Simulation summary

## ordered Sc0.5In0.5N [P4/mmm, no. 123], uniaxially strained by +2.4% along [110]
DFT-r2SCAN results
remark: without LO-TO splitting
highest-frequency Γ mode without LO–TO splitting: 536 cm^-1

## dolomite-type BaB2TiO6
DFT-r2SCAN results
average volume per atom: 12.1 Å3/atom
expt.: volume = 11.92 Å³/atom (diffraction)

## Ga4TeSeS2 [Fmm2], -1.5% uniaxial strain along [001]
DFT-r2SCAN results
average volume per atom: 24.4 Å3/atom

## HfTiO4 [Pmmm], -0.75% uniaxial strain along [010]
DFT-r2SCAN results
calculated E_gap: 2.29 eV
expt.: HfTiO4 (orthorhombic, Pbcn): optical gap = 3.42 eV (nanostructure, nanocrystalline sputtered film, allowed indirect transition, optical transmission)

## Hf3Nb2C5 [R-3m, no. 166], under an applied pressure of 10 GPa
DFT-PBEsol results
average volume per atom: 11.3 Å3/atom

## ScAl3O6 [R3]
MACE-MPA-0 (machine-learned potential) results
stiffness matrix element C44: 106.0 GPa
Poisson's ratio (Voigt–Reuss–Hill average): 0.268
polycrystalline P-wave velocity: 9.529 km s⁻¹
aggregate shear-wave velocity VS: 5.368 km s⁻¹
Debye temperature (elastic): 841.2 K

## WTa2 [Fmmm, no. 69]
EAM (force field) results
lowest ω_opt(Γ) (< 0 if imaginary): 76.08 cm^-1

## NbP [I41md, no. 109], (110) plane strained biaxially by -3%
PET-OMat-S (machine-learned potential) results
strain energy per atom: 40.69 meV atom⁻¹
half-trace of the in-plane stress tensor (compression negative): -14.32 GPa

## ordered Hf0.5Zr1.5CGe [Cmm2, no. 35]
SevenNet-0 (machine-learned potential) results
remark: doubtful: it relaxed to a cell whose proportions differ from the given one's by over 8%
average volume per atom: 20.8 Å3/atom

## MgSnO2 [Pmc21, no. 26], lattice parameters set to MgZnO2 values
DFT-PBE results
DOS near EF (about ±0.2 eV): 0.019 states/eV per atom

## GeSSe [P3m1, no. 156]
DFT (LDA) results
heat of formation: -0.31 eV atom⁻¹

## ordered CuIn0.5Ga0.5O2 [Imm2, no. 44]
DFT-HSE06 results
calculated min. direct gap: 2.075 eV

## PtBrCl [Cc, no. 9], (010) plane strained biaxially by +1.5%
HSE06@PBE results
calculated min. direct gap: 2.504 eV

## CdMnTe2 [Cm, no. 8]
DFT-PBEsol results
remark: doubtful
directionally averaged hole effective mass (harmonic mean): 0.377 m₀

## ordered W0.5Mo0.5O3, two-dimensional crystal, uniaxial strain of +0.5% parallel to the shortest primitive vector
DFT-PBE results
remark: doubtful
ionization energy: 8.12 eV

## rock-salt BaSe [Fm-3m, no. 225]
HSE06@PBE results
calculated E_gap: 2.81 eV
expt.: band gap = 3.42 eV (NaCl type, single crystal, 2 K, indirect, X conduction band to Γ valence band)

## Y3GaP4 [Pm-3m, no. 221], lattice parameters set to Y3InP4 values
HSEsol results
calculated E_gap: 0.00 eV

## ZrTaSi2 [Pmm2, no. 25]
PET-MAD-S 1.6 (machine-learned potential) results
remark: doubtful: it relaxed to a cell whose proportions differ from the given one's by over 8%
isotropic shear modulus μ (Hill approximation): 59.22 GPa
Young's modulus (Voigt–Reuss–Hill average): 155.1 GPa

## α-CdSO4 [Pmn21], +3% biaxial strain in the (100) plane
DFT-PBE results
strain energy per atom: 2.947 meV atom⁻¹
half-trace of the in-plane stress tensor (compression negative): 1.505 GPa

## ordered Ti0.5Hf0.5Si [Pmm2, no. 25], lattice parameters set to TiTaSi2 values
rSCAN results
DOS near EF (about ±0.2 eV): 0.513 states/eV per atom
avg. Fermi velocity vF: 4.368 10⁵ m/s

## Pb2BiNbO6 [Pmm2, no. 25]
MACE-MPA-0 (machine-learned potential) results
remark: without LO-TO splitting
highest-frequency Γ mode without LO–TO splitting: 814 cm^-1

## TiNiSi [P-62m, no. 189]
DFT-r2SCAN results
remark: doubtful: it includes the strain energy of another functional's geometry
heat of formation: -0.82 eV atom⁻¹

## Ba3ZrTi2O9 [P4/mmm], +1% biaxial strain in the (001) plane
DFT-PBEsol results
cell length a: 4.104 angstrom
unit-cell parameter c: 12.03 angstrom
mass density: 6.090 g/cm^3
mean NN distance: 2.170 angstrom
d_min(O–first shell): 1.934 angstrom
longest O–neighbour distance in the first coordination sphere: 2.120 angstrom

## SrBi3 [Pm-3m, no. 221]
MACE-MPA-0 (machine-learned potential) results
average volume per atom: 32.8 Å3/atom